Computed values

According to HSE, tetragonal MnFe2ZnN (#123) ((110)-plane biaxial strain: -1%) has an atomic volume of 11.8 Å³/atom.
At the rSCAN level, monoclinic BeAg2I3Br (#8) (remark: doubtful: it includes the strain energy of another functional's geometry) shows an alloy formation enthalpy from the I-42m parent compounds BeAg2I4 and BeAg2Br4 of 0.686 meV atom⁻¹.
At the LDA level, monoclinic Sb3GaSe2S2Te2 (#8) (remark: doubtful: it includes the strain energy of another functional's geometry) shows a formation energy of -0.23 eV/atom.
At the PBEsol+D3(BJ) level, tetragonal HgGa2Se4 (#111) shows a formation energy of -0.44 eV/atom.
At the HSE level, tetragonal NbW5Ta2 (#139) (at the lattice parameters of NbW5Mo2) shows an electronic density of states near the Fermi level (within about 0.2 eV) of 0.430 states/eV per atom.
At the PET-OMat-S (machine-learned potential) level, Ba3Sr3Se2Te4 (C2) shows a transverse wave speed cT in a polycrystalline solid of 2.011 km/s and a Debye temperature from elastic constants of 195.9 K.
According to HSE06+D3, cubic Ar (#223) (remark: doubtful: the pseudopotential, basis or grid may have caused an error) has a lowest ω_opt(Γ) (< 0 if imaginary) of 29.90 cm⁻¹.
At the r²SCAN level, monoclinic BaC2 (#15) shows a Ba-site bond length averaged over the 10 nearest neighbours of 3.155 Å.
At the r²SCAN level, half-Heusler TaPtGa ([110] axis strained by +2%, remaining dimensions unchanged) shows an average nearest-neighbor distance of 2.614 Å, a minimum first-shell coordination distance d_min of Pt of 2.614 Å and a maximum distance from Pt to its first-shell neighbors of 2.635 Å.
At the GGA-PBEsol level, cubic ScNbV4 (#216) shows a formation energy of 0.13 eV/atom.
At the r²SCAN level, trigonal CdBe7S5Se3 (#156) shows a lowest ω_opt(Γ) (< 0 if imaginary) of 38.56 cm⁻¹.
At the MACE-MPA-0 (machine-learned potential) level, CaCl2-type GeO2 (P = 4.5 GPa) (remark: without LO-TO splitting) shows a highest-frequency Γ mode without LO–TO splitting of 799 cm⁻¹. When GeO2 (rutile-type, P42/mnm) at ambient pressure is measured, the highest zone-centre phonon is 873 cm⁻¹ (300 K, micro-Raman spectroscopy).
According to GGA-PBEsol, cubic CuPt3Al8 (#221) has an electronic density of states near the Fermi level (within about 0.4 eV) of 0.376 states/eV per atom.
According to r2SCAN+D3(BJ), Ta4AuC2S (P-6m2) has an electronic density of states near the Fermi level (within about 0.2 eV) of 0.308 states/eV per atom.
At the LDA level, orthorhombic MoP2 (#36) ((100)-plane biaxial strain: -1%) shows a calculated Eg of 0.00 eV. In experiments on unstrained MoP2 (orthorhombic Cmc21), the band gap is 0 eV (metallic, no gap).
At the r²SCAN level, monoclinic Mg2Ge2AsP3 (#5) shows an atomic volume of 22.6 Å³/atom.
According to HSE, rhombohedral MgCdZn3Te5 (#160) has a calculated direct band gap of 1.881 eV.
According to r2SCAN+rVV10, tetragonal KCoO2 (#129) ((001)-plane biaxial strain: -2%) (remark: not the ground state) has a net magnetization of 1.00 μB per atom.
According to r²SCAN, Ni3CuSi2 (P6/mmm) has an atomic volume of 12.7 Å³/atom.
According to SG4, tetragonal Ni2GaAl (#123) has an atomic volume of 11.8 Å³/atom.
According to r²SCAN, orthorhombic Ba3SSe2 (#71) has a formation energy of -2.40 eV/atom.
According to r²SCAN, orthorhombic CoB (#63) (strained +1.12% in shear between [010] and [100]) (remark: without LO-TO splitting) has a highest-frequency Γ mode without LO–TO splitting of 711 cm⁻¹.
At the GGA-PBEsol level, monoclinic Na2CdSiSe2Te2 (#5) shows a formation energy of -0.58 eV/atom.
According to GGA-PBEsol, Y2SnTe4 (C2/m) has a conduction-band effective mass of 0.26 m₀.